Simulation summary

Crystal & Space group & System & Functional & Remark & Computed band gap [eV] & lab value \\
\hline
Sn3SiS4Se4 & - & sheet & DFT-PBE & - & 0.64 & - \\
HfZrSiGeO₈ & I-4m2 & - & PBE0@PBE & - & 7.43 & - \\
CuPt-ordered In₂AsSb (11-20) & R3m & 8.9 Å slab & DFT-HSE06 & - & 1.35 & InAs0.50Sb0.50 (alloy, zinc blende, F-43m): band gap 0.11 eV (film, 5 K, magneto-infrared transmission) \\
Li₂PtF₆ (lithium platinum fluoride) & P4₂/mnm & - & HSE06@PBE & - & 4.72 & - \\
NiAg2Cu2Al5 & Cm & - & DFT-PBE & - & 0.00 & - \\
YCl₃ (yttrium chloride) & C2/m & - & HSE03 & - & 5.71 & - \\
CsGeBr₃ & I4/mcm & - & HSE06@PBE & - & 1.30 & - \\
GaBP₂ (11-20) & P3m1 & 5.2 Å slab & DFT-PBEsol & doubtful: the gap is so narrow that the bands may be crossed or inverted & 0.02 & - \\
Al2BAs3 & P3m1 & (11-20) surface, 9.5 Å film & DFT-PBEsol & - & 0.51 & - \\
rucklidgeite (PbBi₂Te₄) & R-3m & 2D sheet, N = 2 layers & BLYP & - & 0.65 & PbBi2Te4 (R-3m): band gap 0.23 eV (an indirect gap, at 17 K, by angle-resolved photoemission, on a single crystal) \\
Ca₂PbO₄ (calcium lead oxide) & Pbam & (010) surface plane, 5.0 Å slab & HSE06@PBE & - & 3.03 & Ca2PbO4 (Pbam): optical gap 2.94 eV (from a Tauc plot, at an unstated temperature, by diffuse reflectance, on a powder) \\
θ-Al2Cu & I4/mcm & (101) surface, 5.7 Å film & DFT (LDA) & - & 0.00 & bulk Al2Cu (Al2Cu type, I4/mcm): band gap 0 eV (a metal, no gap) \\
δ-Al₃Ni₂ (0001) & - & 9.8 Å slab & PBE+D2 & - & 0.00 & - \\
InAl₂As₃ (indium aluminum arsenide) & P3m1 & (11-20) surface plane, 6.2 Å slab & DFT-PBE & - & 0.50 & - \\
Ge₂Si₅C (100) & I-4 & 10.5 Å slab & DFT-PBE & - & 0.44 & - \\
rock-salt ZnO & Fm-3m & (001) surface, 4.3 Å film & PW91 & - & 0.87 & bulk ZnO (phase not stated): band gap 3.2 eV (probably optical gap) \\
CrB & - & (001) film, about 7 Å thick, with W for the outermost Cr & DFT-r2SCAN & doubtful & 0.00 & - \\
HgZnTe₂ (mercury zinc telluride) & P-4m2 & - & PBE+D3(BJ) & - & 0.00 & - \\
GeSc₂Te₄ (100) & I-4m2 & 8.9 Å slab & HSE03 & - & 0.99 & - \\
CoAuC₂Se₂ (010) & Pc & 5.6 Å slab & DFT-HSE06 & - & 0.95 & - \\
GeCrTe₃ & - & 2D sheet & revTPSS & - & 0.26 & - \\
Sc₃AlN₄ (scandium aluminum nitride) & C2/m & - & HSE03 & - & 1.14 & - \\
MoGeSi (100) & I4mm & 4.9 Å slab & DFT-PBE & - & 0.00 & - \\
alpha-PbO & P4/nmm & sheet, 5 layers & DFT-PBEsol & - & 1.37 & bulk PbO (α-PbO litharge, tetragonal, P4/nmm): band gap 1.92 eV \\